Calculations on the (10-10) surface of MgSc2N in P63/mmc (5.5 Å film) with DFT-LDA (remark: doubtful) yield a density of states within about 0.2 eV of the Fermi energy of 1.074 states/eV per atom.
Calculations on a CuPdMg3(100) slab in Cmcm (8.9 Å slab) with r2SCAN meta-GGA yield a surface energy σ of 1.06 J/m2.
With PET-OMat-S (machine-learned potential), we obtain for Pb_Ti (next to 3 C and 1 N) in Ti8C3N2 in C2/m (site fraction 1/16) a ΔE_sub of 5.18 eV.
Calculations on a Sn5Se6(010) slab in C2/m (18.4 Å slab) with r2SCAN meta-GGA yield a WF of 4.75 eV.
Calculations on the (11-20) surface of AgCl in R3m (8.4 Å film) with r2SCAN meta-GGA yield a calculated bandgap energy of 2.21 eV. As measured, bulk AgCl (Fm-3m) has a band gap of 3.25 eV.
With r2SCAN meta-GGA, we obtain for Cu2OCl2 in Fddd a cell length a of 7.550 Å, a length of lattice vector b of 9.610 Å and a c lattice constant of 9.799 Å. Measurements on it find a = 7.448, b = 9.599, c = 9.689 Å (293 K, diffraction, on the paper's own axes).
Calculations on Hf2AsP in R-3m with MACE-MPA-0 (machine-learned potential) yield an elastic stiffness constant C44 of 94.99 GPa, a ν_H of 0.270, a polycrystalline P-wave velocity of 4.557 km/s, a v_t (polycrystal) of 2.556 km/s and a Debye temperature from elastic wave velocities of 319.3 K.
Calculations on the (100) surface of Y2Te3 in Fddd (8.6 Å film) with r2SCAN meta-GGA yield an electron affinity χ of 4.01 eV.
Calculations on Cu2In2Se3S in C2 with r2SCAN meta-GGA yield a G_Hill of 24.41 GPa, an isotropic Young's modulus in the Voigt–Reuss–Hill (VRH) scheme of 64.99 GPa, a mixing energy relative to CuInSe2 and CuInS2 in the I-42d structure of 1.870 meV atom⁻¹, a ν_H of 0.331, a polycrystalline P-wave velocity of 4.198 km/s and a v_t (polycrystal) of 2.110 km/s.
Calculations on a V2HfO6(110) slab in C2/m (6.5 Å slab) with GGA-PBEsol yield an ionization potential (IP) of 4.75 eV.
With GGA-PBEsol, we obtain for neutral Li_i in WMn2Ba3O9 in P-3m1 (30-atom supercell, referenced to the pure elements) a formation energy E_f of 0.66 eV.
With r2SCAN meta-GGA, we obtain for Se_Te in a sheet of Li2TeI6 (site fraction 1/7) a calculated widest band gap in the vicinity of the Fermi level of 2.073 eV and a calculated E_gap (HOMO-LUMO) of 2.073 eV.